Task: estimate the r²SCAN+rVV10 result for Zr4In2C3Bi2 (P-3m1).
Answer: formation energy from the elements -0.68 eV atom⁻¹

Q: What does DFT (r2SCAN) give for La5YO8(NO3)2 (No. 65)?
A: The average volume per atom is 16.1 A^3/atom.

Q: What does r²SCAN+rVV10 give for AlZr3Ge2Te3 (No. 156)?
A: The formation energy from the elements is -0.82 eV atom⁻¹.

Q: What does DFT (r2SCAN) give for Gd3Cu5 (Cmcm) (remark: the magnetic order is undecided)?
A: The maximum local magnetic moment is 7.21 μ_B, the saturation magnetisation μ_0M_s is 0.00 T, the unsigned degree of spin polarisation at EF is 0.00 % and the min(E_non-FM) − EFM is -9 meV per magnetic atom.

Q: What does DFT (r2SCAN) give for Zr3Ge2Sb4 (No. 25)?
A: The density is 7.55 g/cc, the energy above the lowest-energy combination of other phases is 1 meV/atom, the E_coh is 4.54 eV atom⁻¹ and the N(EF) is 0.27 per eV per atom.

Task: estimate the r²SCAN+rVV10 result for Ho3Er3Ta4B20 (No. 191).
Answer: formation energy from the elements -0.83 eV atom⁻¹

Task: estimate the hybrid DFT (HSE06) result for VSbO2F6 (No. 38).
Answer: theoretical minimum direct band gap 5.00 eV and theoretical band gap with SOC 4.79 eV

Task: estimate the r²SCAN+rVV10 result for fluorite-type PrH2 (ISPIN = 1).
Answer: average volume per atom 14.2 A^3/atom
Experimentally, PrH2 (Fm-3m) has a volume of 13.80 Å³/atom (diffraction).